{"compound": "pyrite-type SiP2", "space_group": "Pa-3", "method": "HSE06", "a-axis length [Å]": 5.689, "experimental value": "a = 5.704 Å (cubic pyrite-type, powder X-ray diffraction)"}
{"compound": "magnesium chromite", "space_group": "Cmcm", "method": "vdW-DF-cx", "elastic stiffness coefficient c33 [GPa]": 374, "elastic stiffness coefficient c44 [GPa]": 120, "elastic stiffness coefficient c66 [GPa]": 127}
{"compound": "SiS2-type beryllium bromide", "method": "r2SCAN+D4", "average volume per atom [Å3/atom]": 27.0, "experimental value": "volume = 26.77 Å³/atom (diffraction)"}
{"compound": "half-Heusler NiTiSb", "method": "r2SCAN", "a-axis length [Å]": 5.917, "experimental value": "a = 5.878 Å (diffraction)"}
{"compound": "cesium palladium selenide (Cs₂PdSe₈)", "space_group": "I4₁/acd", "method": "rev-vdW-DF2", "a-axis length [Å]": 15.003, "lattice constant c [Å]": 12.847}
{"compound": "Ba3Bi2TeO9", "space_group": "P-3c1", "method": "B3LYP", "a-axis length [Å]": 6.262, "lattice constant c [Å]": 15.058, "experimental value": "a = 6.183, c = 14.864 Å (diffraction)"}
{"compound": "rock-salt BaSe", "space_group": "Fm-3m", "method": "LDA", "TO phonon wavenumber at the Brillouin zone centre [cm^-1]": 111, "experimental value": "zone-centre TO phonon = 100 cm⁻¹"}
{"compound": "CuSO₄·5H₂O", "space_group": "P1̄", "method": "r2SCAN", "a-axis length [Å]": 5.960, "b-axis lattice constant [Å]": 6.029, "lattice constant c [Å]": 10.685, "unit-cell parameter α [degrees]": 77.45, "interaxial angle β [degrees]": 82.33, "γ [degrees]": 72.85, "experimental value": "a = 5.968, b = 6.096, c = 10.637 Å (single crystal, 100 K, single-crystal X-ray diffraction, on the paper's own axes)"}
{"compound": "zircon-type erbium orthovanadate", "method": "vdW-DF-cx", "shear modulus (isotropic average) [GPa]": 54.2, "isotropic Young's modulus [GPa]": 145, "effective isotropic Poisson ratio": 0.334, "elastic stiffness coefficient c11 [GPa]": 266, "elastic stiffness coefficient c12 [GPa]": 53.9, "elastic stiffness coefficient c13 [GPa]": 88.6, "experimental value": "C11 = 256.6 GPa (Brillouin scattering), C12 = 53 GPa (Brillouin scattering), C13 = 79 GPa (Brillouin scattering)"}
{"compound": "NaInO2", "space_group": "R-3m", "method": "r2SCAN+rVV10", "average volume per atom [Å3/atom]": 12.2}
{"compound": "FeSi-type manganese monosilicide", "method": "BLYP", "magnetic moment [μB/atom]": 0.49, "experimental value": "saturation moment per atom = 0.2 μB (below Curie temperature)"}
{"compound": "scheelite-type strontium molybdate", "method": "r2SCAN+D3", "formation energy [eV per atom]": -2.79, "experimental value": "formation enthalpy = -1561.1 kJ/mol (298 K)"}
{"compound": "C15b Ni₅Zr", "method": "rev-vdW-DF2", "a-axis length [Å]": 6.661, "experimental value": "a = 6.71 Å (powder X-ray diffraction)"}
{"compound": "AlB2-type magnesium diboride", "space_group": "P6/mmm", "method": "PBEsol", "bulk modulus B [GPa]": 152, "experimental value": "bulk modulus = 151 GPa"}
{"compound": "YAl2", "space_group": "Fd-3m", "method": "HSE06", "bulk modulus B [GPa]": 84, "experimental value": "bulk modulus = 80 GPa"}
{"compound": "monoclinic samaria", "method": "LAK", "a-axis length [Å]": 14.454, "b-axis lattice constant [Å]": 3.642, "lattice constant c [Å]": 8.944, "interaxial angle β [degrees]": 100.22, "experimental value": "a = 14.16, b = 3.621, c = 8.84 Å (powder X-ray diffraction, on the paper's own axes)"}
{"compound": "Cu₃SbSe₃", "space_group": "Pnma", "method": "r2SCAN+D3", "a-axis length [Å]": 7.961, "b-axis lattice constant [Å]": 10.552, "lattice constant c [Å]": 6.731, "experimental value": "a = 7.987, b = 10.614, c = 6.837 Å (diffraction, on the paper's own axes)"}
{"compound": "Co2Al5", "space_group": "P63/mmc", "method": "LDA", "formation energy [eV per atom]": -0.51, "experimental value": "formation enthalpy = -294 kJ/mol (ε)"}
{"compound": "cubic BaF2", "space_group": "Fm-3m", "method": "r2SCAN0", "TO phonon wavenumber at the Brillouin zone centre [cm^-1]": 189, "experimental value": "zone-centre TO phonon = 186 cm⁻¹"}
{"compound": "B2 IrLu", "method": "B3LYP", "formation energy [eV per atom]": -1.19, "experimental value": "formation enthalpy = -171 kJ/mol (298 K, high temperature calorimetry)"}
{"compound": "dinickel phosphide", "space_group": "P6̄2m", "method": "LDA", "magnetic moment [μB/atom]": 0.00}
{"compound": "thallium tantalum sulfide (TlTaS₃)", "space_group": "Pnma", "method": "r2SCAN", "formation energy [eV per atom]": -0.96}
{"compound": "rhombohedral bismuth telluride", "method": "LDA", "formation energy [eV per atom]": -0.21, "experimental value": "formation enthalpy = -78.24 kJ/mol (298 K)"}
{"compound": "red bronze Mo₃KO₉", "method": "r2SCAN+rVV10", "a-axis length [Å]": 14.118, "b-axis lattice constant [Å]": 7.659, "lattice constant c [Å]": 6.361, "interaxial angle β [degrees]": 92.35}